At the DFT-PBE level, a trirutile-type MgTa2O6(1 0 0) slab (film thickness 4.8 Å) shows a valence band maximum below the vacuum level of 8.05 eV.
According to r2SCAN+D3(BJ)-ATM, a KO3Br(11-20) slab (R3m, rhombohedral) (film thickness 14.8 Å) has a valence band maximum below the vacuum level of 6.72 eV.
According to DFT-PBE, the (0001) surface of α-quartz SiO2 (P3221) (5.5 Å film) has a valence band maximum below the vacuum level of 8.23 eV. In the lab, SiO2 (amorphous) shows an ionisation energy of 9.4 eV.
According to DFT-PBEsol, a sheet of HfPtS4 (P2/m) (1 layer) (remark: doubtful: the cells may differ in a second way, such as a distortion that only some of them made, so their differences needn't come from the stated change) has a valence band maximum below the vacuum level of 6.00 eV.
According to HSEsol, an AlBN2(11-20) slab (P3m1, trigonal) (film thickness 5.7 Å) has a valence band maximum below the vacuum level of 5.94 eV.
According to rev-vdW-DF2, a nanosheet of 3R-GaSe (1L) has a valence band maximum below the vacuum level of 6.02 eV. Experiment gives GaSe (P-6m2) an ionisation energy of 5.4 eV (ultraviolet photoemission in ultrahigh vacuum).
According to DFT-PBEsol, the (010) surface of InAl2GaAs3Sb (Cm) (6.2 Å film) has a valence band maximum below the vacuum level of 5.06 eV.
At the DFT-PBE level, a trirutile-type Li2TiF6(0 0 1) slab (film thickness 4.5 Å) shows a valence band maximum below the vacuum level of 8.42 eV.